## Ag2ZnSnS4 (I-42m, no. 121)
DFT-PBEsol results
energy relative to the I-4 structure: 18.10 meV/atom

## wurtzite CdSe (P6_3mc, no. 186)
DFT-HSE06 results
computed smallest direct gap: 1.634 eV
lab value: band gap = 1.7 eV (300 K)

## TaW5N6 (Pm, no. 6), under biaxial strain of -0.8% in the (001) plane
optB88-vdW results
computed band gap: 0.00 eV

## CdZn5S3Se3 (P3m1, no. 156), [1-100], [11-20] shear strain component = +2.25%
GLLB-SC results
hole mass (harmonic mean over directions): 0.427 m_e

## OsRuAl4 (C2/m, no. 12), [010], [100] shear strain component = +1.2%
DFT-PBE results
energy relative to the unstrained cell: 1.094 meV/atom
shear stress: 2.087 GPa

## TaAl (P4/mmm, no. 123), under uniaxial strain of +2% in the [001] direction
DFT-PBE results
remark: without LO-TO splitting
top optical phonon: 276 cm⁻¹

## Ge2PBr, sheet
DFT-PBEsol results
electron affinity: 4.26 eV

## HfSc3N4 (Pm-3m, no. 221), under uniaxial strain of -1.5% in the [001] direction
MACE-MPA-0 (machine-learned potential) results
remark: without LO-TO splitting
top optical phonon: 525 cm⁻¹

## NbPdSi2 (P21/m), at 6 GPa
DFT-PBEsol results
density of states within about 0.2 eV of the Fermi level: 0.391 states/eV per atom

## ordered In0.5Ga0.5N (P3m1, no. 156)
PBEsol+D3 results
remark: without LO-TO splitting
top optical phonon: 666 cm⁻¹

## Mg2CdO3 (Immm), on the lattice of Mg2ZnO3
RPBE+D3 results
computed smallest direct gap: 3.275 eV

## Bi3SbTe6 (Cm), -1% biaxial strain in the (100) plane
PBE+D3(BJ) results
lattice constant a: 20.49 Å
lattice constant b: 4.313 Å
lattice constant c: 7.478 Å
density: 7.667 g/cm³
mean distance to the nearest neighbour: 3.061 Å
shortest distance from Bi to its first shell of neighbours: 3.046 Å

## TiNbVN3 (Imm2, no. 44)
SevenNet-l3i5 (machine-learned potential) results
bulk modulus: 319 GPa

## SiO2 (I4/mcm, no. 140)
optB88-vdW results
bulk modulus: 64 GPa
lab value: SiO2 (rutile-type (stishovite), P42/mnm): bulk modulus = 309.9 GPa (300 K, X-ray diffraction in diamond anvil cell)

## SrInVO4 (I4mm, no. 107), at p = 5 GPa
DFT-r2SCAN results
remark: doubtful: a missing or small moment may come from starting with too little spin, or none
density of states within about 0.2 eV of the Fermi level: 0.360 states/eV per atom

## RuNiGeSi (Pm), -2% biaxial strain in the (001) plane
MACE-MPA-0 (machine-learned potential) results
volume: 13.4 Å³ per atom

## Sn2Si5 (R3m, no. 160)
r²SCAN+rVV10 results
computed band gap: 0.00 eV

## ordered GaSe0.5S0.5, nanosheet
PBE+D3(BJ) results
mean electron mass: 0.20 electron masses

## ordered GaP0.8As0.2 (R3m, no. 160)
PET-OMAD-S (machine-learned potential) results
remark: without LO-TO splitting
top optical phonon: 370 cm⁻¹

## HgZn2Se3 (Immm), at 2.5 GPa
DFT-PBE results
computed band gap: 0.00 eV

## AlBP2 (P-3m1)
PBE+D3(BJ) results
density of states within about 0.2 eV of the Fermi level: 0.298 states/eV per atom

## RuCu (Cmmm, no. 65)
MS2 results
computed band gap: 0.00 eV

## AgAuSn2 (P-3m1), on the lattice of AgCuSn2
PW91 results
density of states within about 0.2 eV of the Fermi level: 0.337 states/eV per atom
mean Fermi velocity: 10.85 10⁵ m/s

## Pb3ZrTi2O9 (P4mm), +1% uniaxial strain along [110]
DFT-PBE results
volume: 14.3 Å³ per atom